HfSiO4 (space group Cmmm) by GW (G0W0@HSE06) → calculated Eg 4.37 eV [observed: HfSiO4 (amorphous): band gap = 6.0 eV]
V₂MoO₈ (space group Cmm2) by GW (G0W0@PBE) → calculated Eg 2.06 eV
CaCu₂Te₂ (space group P3̄m1) by HSE06 → calculated Eg 1.93 eV
LaY₃Si₄ (space group Cm), Cm atomic arrangement with 44% mixed pairs by r²SCAN+D3(BJ) → calculated Eg 0.00 eV
Cs₄CdSc₂Cl₁₂ (space group R3̄m) by MS0 → calculated Eg 4.14 eV
Cs₂AuAs (space group Cmcm) by DD-RSH-CAM → calculated Eg 1.79 eV
ScHOSe (space group P2₁/m) by PBEsol → calculated Eg 1.22 eV
LaPdGa₂Si (space group I4mm) by HSE06 → calculated Eg 0.00 eV
V2MoC2 (space group Cmc21) by TPSS → calculated Eg 0.00 eV
Ta6FeBi2 (space group P-62m), on the lattice of Ta6FeSb2 by HSE06 → calculated Eg 0.00 eV
Sn2SeTe (space group Cm) by rev-vdW-DF2 → calculated Eg 0.29 eV
Ge₂H₁₂B₂N₂ (space group P2₁/c) by HSE06 → calculated Eg 5.10 eV
Co₂Pt₃ (space group R3̄m), cell parameters taken from Ir₂Pt₃ by r2SCAN → calculated Eg 0.00 eV
palmierite-type strontium orthovanadate, +1.5% isotropic strain within the (0001) plane by HSE06 → calculated Eg 5.35 eV [observed: unstrained Sr3V2O8 (R-3m): band gap = 3.75 eV (powder, UV-vis diffuse reflectance)]
MgIn₇La₄Pt₂Li₂ (space group P1), (001) biaxial strain, ε∥ = -1.5%, ε⊥ = 0 by r2SCAN → calculated Eg 0.00 eV
NbMnRhAl (space group F-43m) by r2SCAN → calculated Eg 0.15 eV
TaTiPtSe₆ (space group Cm) by vdW-DF-C09 → calculated Eg 0.00 eV
γ-titanium monoaluminide, uniaxially strained by +1% along [001], zero transverse strain by LDA → calculated Eg 0.00 eV [observed: unstrained TiAl (phase not stated): band gap = 0 eV (metallic, no gap)]
MgHgTe₂ (space group Pmn2₁), uniaxial strain ∥ [010]: -1.5% by HSE06 → calculated Eg 1.31 eV
Bi2S3O10 (space group C2/c), on the lattice of Bi2Se3O10 by HSE06 → calculated Eg 4.81 eV
NbRh2Zn (space group I4/mmm), +3.6% shear strain between [001] and [110] by LDA → calculated Eg 0.00 eV
HgBi₂O₄ (space group C2/m) by r2SCAN → calculated Eg 2.51 eV
K₄Na₂SbBi (space group P6̄m2), uniaxial strain ∥ [11̄00]: -3.6% by PBE0 → calculated Eg 1.17 eV
Zr₄Si₂CN (space group P3̄m1), cell parameters taken from Ti₄Si₂CN by HSE06 → calculated Eg 0.00 eV